We ran vdW-DF2 on C1b RhMnSb(110) surface (6.4-Å-thick slab) (remark: doubtful: it includes the strain energy of another functional's geometry) and found that its surface energy is 0.95 J/m2.
When RhZr (space group Cmcm) is calculated with BLYP, the density of states within about 0.4 eV of the Fermi level is 0.640 states/eV per atom.
We ran HSE06 on the (100) surface of Pd6Cu2Ge (space group C2/m) (8.0 Å film) and found that its work function is 4.58 eV.
When Mn2B (space group Fddd) is calculated with r2SCAN, the volume is 8.6 Å³/atom. When Mn2B (I4/mcm) is measured, the volume is 9.29 Å³/atom (diffraction).
When Al4AgLaGe2(10-10) surface (space group R-3m) (3.7-Å-thick slab) is calculated with PBEsol, the mean distance to the nearest neighbour is 2.589 Å, the distance between the film's outermost nuclei is 4.404 Å and the shortest distance between two atoms is 2.439 Å.
We ran r2SCAN+D3(BJ) on V2Y2O7(110) surface (space group C2/m) (16.0-Å-thick slab) and found that its largest spin moment on one atom is 1.270 μB.
We ran r2SCAN on the (10-10) surface of La3IrNi2Zn3 (space group P-62m) (18.5 Å film) and found that its density of states within about 0.2 eV of the Fermi level is 0.659 states/eV per atom.
We ran r2SCAN+D3(BJ) on W2S3Te (space group C2/m) and found that its hole mass (harmonic mean over directions) is 0.798 m_e.
When In2Mg2Ca2Ba (space group R-3m) is calculated with PBEsol, the density of states within about 0.2 eV of the Fermi level is 0.583 states/eV per atom, the shear modulus (Hill average) is 20.72 GPa, the Young's modulus (Hill average) is 50.02 GPa, the elastic constant C11 is 68.26 GPa, the elastic constant C12 is 17.78 GPa and the elastic constant C13 is 14.27 GPa.
When fluorite-type Ga2Au is calculated with PET-MAD-S 1.6 (machine-learned potential), the formation energy is -0.24 eV/atom.
When a slab cut parallel to the (001) plane of NbGe (approximately 10 Å thick, with Mn on the outermost Nb sites) is calculated with MS-PBEl, the work function is 4.18 eV.
We ran r2SCAN on the (11-20) surface of CdHgSSe (space group P3m1) (4.2 Å film) and found that its surface energy is 0.23 J/m2.
When a neutral Pd vacancy in BaPd2Al9 (space group P6/mmm) (24-atom cell) is calculated with vdW-DF3-opt1, the density of states within about 0.4 eV of the Fermi level is 0.339 states/eV per atom.
When a neutral B vacancy in RaCuB2O5 (space group C2) (27-atom cell, from the pure elements) is calculated with r2SCAN+rVV10, the formation energy is 9.33 eV.
When ScMg5Ca4(110) surface (space group P4/mmm) (5.4-Å-thick slab) is calculated with r2SCAN, the density of states within about 0.2 eV of the Fermi level is 1.001 states/eV per atom.
We ran rVV10 on Sn4Ga3AlTe4 (space group Pm) and found that its volume is 33.7 Å³/atom.
When Zr substituting for Ca in Sr2Ca6Ir (space group Fm-3m) (1 in 24) is calculated with BEEF-vdW, the density of states within about 0.4 eV of the Fermi level is 0.975 states/eV per atom.
We ran MACE-MPA-0 (machine-learned potential) on IrBaGeO6(11-20) surface (space group P312) (7.7-Å-thick slab) (remark: not the ground state) and found that its surface energy is 0.66 J/m2.
We ran PBEsol on GaNbMg14 (space group P-6m2) and found that its density of states within about 0.4 eV of the Fermi level is 0.477 states/eV per atom.
We ran PBEsol on BeZnTe2 (space group Pna21) and found that its bulk modulus is 55 GPa.
When neutral N(i) in CuNi14Cr (space group P4/mmm) (32-site supercell, all Δμ = 0 relative to the elemental phases) is calculated with PBEsol, the formation energy is 0.19 eV.
When Fe(Co) (3-fold site) in AgCo (space group P-3m1) (25% Fe doping) is calculated with r2SCAN, the density of states within about 0.4 eV of the Fermi level is 0.598 states/eV per atom, the spin polarisation near the Fermi level is -55.70 %, the net spin moment of the cell is 8.707 μB and the largest spin moment on one atom is 3.070 μB.
We ran PET-OMat-S (machine-learned potential) on neutral Zr(Sr) in SnZrSr2O6 (space group C2/m) (30-site supercell, all Δμ = 0 relative to the elemental phases) and found that its formation energy is 1.47 eV.
When neutral V(Y) (site 2 of 3) in SnRh2Y5 (space group Fmmm) (32-site supercell, all Δμ = 0 relative to the elemental phases) is calculated with HSE06 (remark: doubtful: it includes the strain energy of another functional's geometry), the formation energy is 2.16 eV.